Crystal, Space group, System, Functional, Remark, Result, observed
ZnGaAsS, R3m, -, "HSE06 with spin-orbit coupling where it matters, at 300 K", -, conduction-band DOS effective mass from HSE06 0.14 m0, -
Sc2In2Se, R-3m, "wavelength: 633, thickness: 10", "PBEsol, from the optical spectrum", -, conduction-electron plasma energy 4.28 eV, -
Ca5VO6, C2/m, -, Boltzmann equation in r²SCAN, without scattering by spins, max-to-min anisotropy ratio of the phonon thermal conductivity at 300 K from r²SCAN BTE calculations 1.16; minimum over directions of the r2SCAN lattice thermal conductivity (LTC) at 300 K 16.04 W m⁻¹ K⁻¹; average lattice thermal conductivity at 300 K from the Boltzmann transport equation with r2SCAN 17.13 W m⁻¹ K⁻¹, -
Re3Co, P6_3/mmc, -, r2SCAN meta-GGA, -, calculated VBM–CBM gap 0.00 eV, -
MnFeB2, Pmc2_1, -, r2SCAN meta-GGA, -, net spin moment 1.10 μB/atom, "MnFeB2 (alloy, Pnma): saturation moment per atom 0.6816 μB (magnetometry)"
LiCaBi(101) surface, Pnma, -, r²SCAN+rVV10, -, surface energy γ 0.81 J m-2, -
LaIrGa6, P4/mmm, -, r2SCAN meta-GGA, -, atomic volume 18.9 Å3/atom, -
Ho3Rh3Ga8(011) surface, Immm, -, r2SCAN meta-GGA, -, surface energy γ 1.39 J m-2, -
Nd4SbTe3, Cmmm, -, r²SCAN+rVV10, 99% if the elements aren't told apart, largest {hkl} Wulff area fraction 68 %, -
AgZn3GaS5, P1, -, strained cells' stresses (r²SCAN+rVV10), -, AMSET input longitudinal modulus 115 GPa, -
Ti5CN4, R-3m, -, r2SCAN meta-GGA, -, net spin moment 0.00 μB/atom, -
AgCd2InSe4, Cm, -, r²SCAN+rVV10, -, bulk modulus B_0 50 GPa, -